DFT results

| Compound | Symmetry | Case | Method | Remark | Result | measured |
|---|---|---|---|---|---|---|
| rhombohedral SrReF6 | R-3, No. 148 | - | hybrid DFT (HSE06) | - | lowest ω_opt(Γ) (< 0 if imaginary) 19.11 cm⁻¹ | - |
| rhombohedral NaInS2 | R-3m, No. 166 | - | LAK | - | mean atomic volume 21 Å3/atom | volume 20.76 Å³/atom (diffraction) |
| tetragonal Pt2Cu5Ni | I4/mmm, No. 139 | - | MACE-MPA-0 (machine-learned potential) | - | transverse acoustic velocity vT in polycrystalline form 2.193 km/s; Debye temperature from elastic constants 312.9 K | - |
| tetragonal PtPd3Mn4 | I4/mmm, No. 139 | - | DFT-LDA | - | net magnetic moment μ 0.0 μ_B/atom | - |
| monoclinic Lu6As2PSb3 | C2/m, No. 12 | - | MACE-MPA-0 (machine-learned potential) | - | lowest ω_opt(Γ) (< 0 if imaginary) 55.50 cm⁻¹ | - |
| orthorhombic CoO | Cmc21, No. 36 | - | hybrid DFT (HSE06) | doubtful: it relaxed to a cell whose proportions differ from the given one's by over 8% | maximum atom-resolved spin moment 2.561 μB | CoO (NaCl type, Fm-3m): ordered moment 3.8 μB (for Co, extrapolated to 0 K) |
| cubic MgTi2O4 | Fd-3m, No. 227 | (110)-plane biaxial strain: +2% | DFT (PBEsol) | without LO-TO splitting | top zone-centre optical mode 628 cm⁻¹ | - |
| rhombohedral PbZn4S4Te | R3m, No. 160 | - | DFT (r2SCAN) | - | ρ 5.060 g/cm3; average nearest-neighbor distance 2.418 angstrom; unit cell dimension a 3.951 angstrom; c-axis lattice parameter 52.75 angstrom; mean bond length between the Pb site and its 4 nearest neighbours 2.848 angstrom | - |
| ilmenite CdSnO3 | R-3 | - | DFT (r2SCAN) | - | mean atomic volume 13 Å3/atom | - |
| HfSn4S6Se4 | P3m1 | +0.75% biaxial strain in the (0001) plane | r2SCAN+D3(BJ) | - | lowest ω_opt(Γ) (< 0 if imaginary) 13.05 cm⁻¹ | - |
| monoclinic Ba2ZnO2Br2 | C2/m, No. 12 | - | DFT (r2SCAN) | - | mean atomic volume 25 Å3/atom | - |
| ZnAl2Te4 | Fd-3m | - | DFT (r2SCAN) | - | structural energy difference relative to the P-42m form 80.63 meV atom⁻¹ | - |
| rhombohedral HgCd3SeTe3 | R3m, No. 160 | - | DFT (r2SCAN) | - | lowest ω_opt(Γ) (< 0 if imaginary) 19.09 cm⁻¹ | - |
| TiVGe | P4/nmm | - | DFT (r2SCAN) | - | unit cell dimension a 3.569 angstrom; c-axis lattice parameter 7.041 angstrom; ρ 6.347 g/cm3; average nearest-neighbor distance 2.572 angstrom; shortest V–neighbor distance in the first coordination shell 2.524 angstrom; longest V–neighbour distance in the first coordination sphere 2.577 angstrom | - |
| cubic Hg3MgS4 | P-43m, No. 215 | - | DFT (r2SCAN) | - | mean atomic volume 25 Å3/atom | - |
| hexagonal Ti4GeC2S | P-6m2, No. 187 | - | DFT-LDA | - | mean atomic volume 12 Å3/atom | - |
| monoclinic Sr6S5Te | C2/m, No. 12 | - | evGW@r2SCAN | - | calculated direct band gap 4.438 eV | - |
| monoclinic AgMnO2 | C2/m, No. 12 | (100)-plane biaxial strain: +2% | HISS | not the ground state | mean atomic volume 13 Å3/atom | - |
| Sc3PdC | I4/mcm | - | DFT (PBEsol) | - | N(E) within ~0.2 eV of EF 1.012 states/eV per atom | - |
| rhombohedral AsSeBr | R3m, No. 160 | - | HSE06+D3(BJ) | - | lowest ω_opt(Γ) (< 0 if imaginary) 87.52 cm⁻¹ | - |
| cubic Au3VTe4 | P-43m, No. 215 | - | hybrid DFT (HSE06) | - | lowest ω_opt(Γ) (< 0 if imaginary) 34.19 cm⁻¹ | - |
| rhombohedral AuCrSe2 | R3m, No. 160 | - | PET-OMat-S (machine-learned potential) | - | lowest ω_opt(Γ) (< 0 if imaginary) -34.81 cm⁻¹ | - |
| rhombohedral Ga4AlAsSb4 | R3m, No. 160 | - | HSEsol | - | calculated electronic band gap 0.0 eV | - |
| tetragonal TiZn2Sb | I-4m2, No. 119 | at the lattice parameters of ZrZn2Sb | PBEsol+SOC | - | N(E) within ~0.2 eV of EF 0.535 states/eV per atom; avg. Fermi velocity vF 3.684 10⁵ m/s | - |